Computed values

We ran LAK on rock-salt GaTe (under uniaxial strain of +1% in the [110] direction) and found that its volume is 26.9 Å³/atom. As measured, unstrained GaTe (C2/m) has a volume of 29.94 Å³/atom (diffraction).
We ran DFT-LDA on La4Zn4Al3In (Pm) and found that its density of states within about 0.4 eV of the Fermi level is 0.617 states/eV per atom.
When HgZn5S5Se (P3m1) is calculated with revTPSS, the mean electron mass is 0.16 m_e.
When PbVO3 (P21/m) (spins antiparallel between neighbouring (010) planes) is calculated with PBEsol+SOC, the net moment is 0.00 μB/atom.
We ran DFT (PBEsol) on Y2TaCo2 (Immm) (biaxial ε∥ = +1.5%, (001) plane) and found that its density of states within about 0.2 eV of the Fermi level is 0.895 states/eV per atom, its energy relative to the unstrained cell is 5.496 meV/atom and its mean in-plane stress, positive in tension is 3.184 GPa.
We ran RPA@r2SCAN on CoPtGeSi3 (R3m) and found that its energy of formation is -0.28 eV/atom.
We ran r2SCAN meta-GGA on CeCuCd (P-62m) (remark: doubtful) and found that its net moment is 0.33 μB/atom.
When C5H5NO3S (P21/c) is calculated with HSE06+D3(BJ) (remark: without LO-TO splitting), the top optical phonon is 3274 cm-1.